Pb6CdZnSe8 (P2/m) (-3% biaxial strain in the (001) plane) was studied in PET-OMAD-S (machine-learned potential), where its strain-induced change in total energy equals 9.428 meV atom⁻¹ and its mean in-plane stress σ∥ (positive = tensile) equals -2.044 GPa.
Within PBEsol, GaBAs2 (R3m) (+3% biaxial strain in the (0001) plane, other dimensions held) is found to have an avg. NN distance rNN of 2.209 angstrom, a minimum first-shell distance around Ga of 2.398 angstrom and a longest Ga bond length in the first coordination shell of 2.475 angstrom.
Within SevenNet-l3i5 (machine-learned potential), hexagonal CdSe (remark: without LO-TO splitting) is found to have a highest phonon wavenumber at q = 0 (without LO–TO splitting) of 171 cm-1.
the zirconium titanium vanadium nitride Zr₂Ti₂VN₅ (R-3m) (+1.6% equibiaxial strain in (0001)) was studied in PBEsol, where its volume equals 10.3 Å3/atom.
the potassium tantalum niobium selenide K₆TaNbSe₁₆ (C2) (+2% equibiaxial strain in (001)) was studied in SevenNet-0 (machine-learned potential), where its strain-induced change in total energy equals 0.216 meV atom⁻¹ and its mean in-plane stress σ∥ (positive = tensile) equals 0.083 GPa.
rock-salt InP was studied in GFN1-xTB (tight binding), where its total energy per atom referenced to the zinc-blende (B3) structure equals -5.68 meV atom⁻¹.
A two-dimensional (2D) nanosheet of tantalum oxide TaO₂ was studied in PBE, where its vacuum work function equals 5.39 eV.
Within CHGNet 0.3.0 (machine-learned potential), NaBaHfBiO6 (F-43m) (-2.25% uniaxial strain along [110]) is found to have a volume of 14.8 Å3/atom.
SrPb intermetallic (Cmcm) was studied in optB88-vdW, where its DOS near EF (about ±0.2 eV) equals 0.396 states/eV per atom, its direction-averaged ωp equals 2.985 eV and its (ρλ)_avg over directions equals 34.28 10⁻¹⁶ Ω m².
Within PBE, BaCd₂CSe (P3m1) ((0001) biaxial strain, ε∥ = +2%, ε⊥ = 0) is found to have a strain-induced change in total energy of 6.292 meV atom⁻¹ and a mean in-plane stress σ∥ (positive = tensile) of 2.025 GPa.
VTaCSi (R3m) was studied in AM05, where its volume equals 12.6 Å3/atom.
IrNiSi2 (Pmm2) (+2% biaxial strain in the (001) plane, other dimensions held) was studied in PBE, where its theoretical band gap equals 0.00 eV.
Ta3VO10 (Pmm2) was studied in PBE (remark: doubtful), where its hole conductivity effective mass (directional harmonic mean) equals 2.302 m0.
In experiments on unstrained AgCuS (Cmcm), the volume is 18.00 Å³/atom (diffraction). AgCuS (Cmcm) (-2.4% biaxial strain in the (010) plane) was studied in PBE, where its volume equals 18.6 Å3/atom.
Within RPBE, InGaAlP3 (P3m1) is found to have a compression modulus of 67 GPa.
Within PBEsol, Ga₃N₂P (P6₃mc) (pressurized to 3 GPa) is found to have a volumetric change of -2.165 %.
Within r²SCAN+D3(BJ), ordered Mg₀.₅Zn₀.₅O (P3m1) (remark: doubtful: it includes the strain energy of another functional's geometry) is found to have a formation energy from the elements of -2.32 eV per atom.
As measured, CoSi2 (Fm-3m) has a volume of 12.87 Å³/atom (diffraction). Within PBE, the cobalt silicide CoSi₂ (Cmce) is found to have a volume of 12.6 Å3/atom.
H₂Mg₂SiO₅ (Imm2) (-1% equibiaxial strain in (001)) was studied in SCAN, where its hole conductivity effective mass (directional harmonic mean) equals 5.786 m0.
ordered Ge₀.₅Si₀.₅N (R3m) ((0001) biaxial strain, ε∥ = +2%, ε⊥ = 0) was studied in LDA, where its strain-induced change in total energy equals 13.77 meV atom⁻¹ and its mean in-plane stress σ∥ (positive = tensile) equals 8.159 GPa.
WMoO6 (P4cc) (-0.8% biaxial strain in the (001) plane) was studied in PBEsol, where its theoretical band gap equals 0.89 eV.
B2AsSb (P-4m2) was studied in PBE+D3(BJ), where its compression modulus equals 116 GPa.
the titanium tungsten nitride TiW₅N₆ (C2/m) was studied in MS2, where its DOS near EF (about ±0.4 eV) equals 0.401 states/eV per atom.
As measured, InAs (F-43m) has a longitudinal speed of sound of 4.28 km/s, a transverse speed of sound of 2.35 km/s and a Debye temperature of 249 K (bulk value). Within revPBE, the indium arsenide InAs (P6₃/mmc) is found to have a longitudinal sound velocity vl (polycrystalline) of 3.514 km/s, a shear sound speed (polycrystalline) of 1.647 km/s and a Debye temperature ΘD from the average sound velocity of 188.5 K.